Computed values

Q: What does GGA-PBE give for a nanosheet of CrTiBr<sub>6</sub>?
A: The ionization energy is 4.96 eV.

Task: estimate the r²SCAN result for the Al<sub>2</sub>InP<sub>3</sub> (010) surface (Imm2) (slab thickness = 17.8 Å).
Answer: ionization energy 5.77 eV

Task: estimate the GGA-PBE result for a (110) surface slab of AlP (thickness of about 12 Å, with substitution of the outermost P by Sb).
Answer: ionization energy 4.44 eV

Q: What does rSCAN give for a nanosheet of PbI<sub>2</sub> (Cmce) (4-layer-thick film)?
A: The ionization energy is 6.43 eV.

Q: What does r²SCAN give for the ordered In<sub>0.5</sub>Ga<sub>0.5</sub>As<sub>0.75</sub>Sb<sub>0.25</sub> (11-20) surface (R3m) (slab thickness = 8.5 Å)?
A: The ionization energy is 5.07 eV.

Task: estimate the PBE0@PBE result for the GaLiS<sub>2</sub> (11-20) surface (P3m1) (slab thickness = 7.6 Å).
Answer: ionization energy 7.18 eV

Task: estimate the r²SCAN result for a nanosheet of rhombohedral WS<sub>2</sub> (2-layer-thick film) (remark: doubtful).
Answer: ionization energy 5.38 eV
Experimentally, WS2 (R3m) has an ionisation energy of 5.74 eV (film, 1 layer).

Q: What does DFT-LDA give for a nanosheet of 2H-WSSe (2-layer-thick film) (remark: doubtful)?
A: The ionization energy is 4.64 eV.

Q: What does PBE+D3(BJ) give for a nanosheet of GeAsSe?
A: The ionization energy is 5.64 eV.

Task: estimate the GGA-PBEsol result for the diamond cubic Si (111) surface (Fd-3m) (15.8 Å slab, dangling bonds saturated with H).
Answer: ionization energy 4.71 eV

Q: What does DFT-LDA give for a nanosheet of AgNO<sub>2</sub> (Imm2) (3-layer-thick film)?
A: The ionization energy is 6.40 eV.

Task: estimate the r²SCAN result for the ordered Ge<sub>0.5</sub>Si<sub>0.5</sub>O<sub>2</sub> (001) surface (P2<sub>1</sub>) (slab thickness = 14.1 Å).
Answer: ionization energy 8.38 eV

Task: estimate the rev-vdW-DF2 result for a sheet of AlCl3 (C2/m) (2 layers).
Answer: ionization energy 7.95 eV

Task: estimate the PW91 result for the hexagonal InN (11-20) surface (slab thickness = 9.0 Å).
Answer: ionization energy 5.42 eV

Q: What does GGA-PBEsol give for a nanosheet of Zn<sub>2</sub>MnMgCl<sub>8</sub>?
A: The ionization energy is 6.40 eV.

Task: estimate the r²SCAN result for the (010) surface of SrSnS3 (Pnma) (3.9 Å film).
Answer: ionization energy 6.79 eV

Q: What does WC give for the (001) facet of low cristobalite (SiO<sub>2</sub>) (slab thickness = 7.0 Å)?
A: The ionization energy is 8.08 eV.
In the lab, SiO2 (amorphous) shows an ionisation energy of 9.4 eV.

Q: What does PBE+D3(BJ) give for the ordered Sn<sub>0.5</sub>Si<sub>0.5</sub>O<sub>2</sub> (010) surface (Cmmm) (slab thickness = 12.9 Å)?
A: The ionization energy is 7.25 eV.

Task: estimate the GGA-PBE result for the (010) surface of monoclinic HfO2 (P21/c) (5.2 Å film).
Answer: ionization energy 3.92 eV

Q: What does HSE06@PBE give for the CdZn<sub>2</sub>S<sub>3</sub> (100) surface (Cmc2<sub>1</sub>) (slab thickness = 11.9 Å)?
A: The ionization energy is 7.01 eV.

Task: estimate the r²SCAN result for a nanosheet of Sn<sub>3</sub>SSe<sub>5</sub> (R3) (1-layer slab) (remark: doubtful).
Answer: ionization energy 6.34 eV

Task: estimate the PBEsol+U result for the CoNaF<sub>4</sub> (010) surface (Cmmm) (slab thickness = 14.2 Å).
Answer: ionization energy 8.52 eV

Task: estimate the WC result for the InTe (101) surface (I4/mcm) (slab thickness = 5.4 Å).
Answer: ionization energy 4.59 eV

Task: estimate the PBE+D3(BJ) result for a two-dimensional crystal of PtSiSe2TeS (Cm, no. 8) (thickness of 2 layers) (remark: doubtful).
Answer: ionization energy 5.65 eV

Task: estimate the DFT-LDA result for a nanosheet of YBr<sub>3</sub> (C2/m) (3-layer-thick film).
Answer: ionization energy 7.44 eV

Q: What does GGA-PBEsol give for the ordered InP<sub>0.2</sub>As<sub>0.8</sub> (100) surface (I-4m2) (slab thickness = 4.3 Å)?
A: The ionization energy is 5.13 eV.

Q: What does PBE+D3(BJ) give for the ordered Cd<sub>0.6</sub>Hg<sub>0.2</sub>Zn<sub>0.2</sub>Te (010) surface (Cm) (slab thickness = 9.1 Å)?
A: The ionization energy is 5.10 eV.

Q: What does HSE06@PBE give for the ordered Mg<sub>0.5</sub>Zn<sub>0.5</sub>O (11-20) surface (P3m1) (slab thickness = 9.8 Å)?
A: The ionization energy is 7.23 eV.

Task: estimate the PBE+D3(BJ) result for the ordered Mg<sub>0.5</sub>Zn<sub>0.5</sub>Se (11-20) surface (P3m1) (slab thickness = 6.2 Å).
Answer: ionization energy 6.01 eV

Q: What does GGA-PBE give for the rhombohedral NbLiO<sub>3</sub> (11-20) surface (R3c) (slab thickness = 7.7 Å)?
A: The ionization energy is 7.13 eV.

Task: estimate the PW91 result for the TaC (110) surface (F-43m) (slab thickness = 6.7 Å).
Answer: ionization energy 4.22 eV

Task: estimate the HSE06@PBE result for a nanosheet of monoclinic InSe (2-layer-thick film).
Answer: ionization energy 5.77 eV